Fe2RuSi (F-43m) by r2SCAN => largest atomic magnetic moment 2.92 Bohr magnetons, magnetization 1.27 T, Fermi-level spin polarization magnitude 44 %, energy of the lowest non-ferromagnetic order relative to the ferromagnetic state 81 meV per magnetic atom [lab value: Fe2RuSi (Fm-3m): saturation moment per atom = 1.218 μB (saturation magnetization at 5 K)]
Li2RhF (R-3m) by r2SCAN => largest atomic magnetic moment 0.36 Bohr magnetons, Fermi-level spin polarization magnitude 25 %
Y3Th (Pm-3m) by r2SCAN (remark: the magnetic order is undecided) => largest atomic magnetic moment 0.11 Bohr magnetons, magnetization 0.05 T, Fermi-level spin polarization magnitude 17 %, energy of the lowest non-ferromagnetic order relative to the ferromagnetic state 0.0 meV per magnetic atom
Rh2CuSb (Fm-3m) by r2SCAN+rVV10 (remark: the magnetic order is undecided) => largest atomic magnetic moment 0.10 Bohr magnetons, magnetization 0.04 T, Fermi-level spin polarization magnitude 27 %, energy of the lowest non-ferromagnetic order relative to the ferromagnetic state 1 meV per magnetic atom
MnFeCoSi (F-43m) by r2SCAN => largest atomic magnetic moment 2.82 Bohr magnetons, magnetization 1.08 T, Fermi-level spin polarization magnitude 98 %, energy of the lowest non-ferromagnetic order relative to the ferromagnetic state 59 meV per magnetic atom [lab value: ordered moment = 2.22 μB (polycrystal, for Mn, 295 K, XMCD sum rules), saturation moment per atom = 1.025 μB (5 K, SQUID magnetometry)]
NiMn4S5 (I4/m) by r2SCAN+rVV10 => largest atomic magnetic moment 4.23 Bohr magnetons, magnetization 0.00 T, energy of the lowest non-ferromagnetic order relative to the ferromagnetic state -88 meV per magnetic atom
TaTcFeRu (F-43m) by r2SCAN => largest atomic magnetic moment 3.30 Bohr magnetons, magnetization 0.82 T, Fermi-level spin polarization magnitude 84 %, energy of the lowest non-ferromagnetic order relative to the ferromagnetic state 7.5 meV per magnetic atom
Y2CoRuI (P63mc) by r2SCAN+rVV10 (remark: the magnetic order is undecided) => largest atomic magnetic moment 1.36 Bohr magnetons, magnetization 0.19 T, Fermi-level spin polarization magnitude 36 %, energy of the lowest non-ferromagnetic order relative to the ferromagnetic state 4 meV per magnetic atom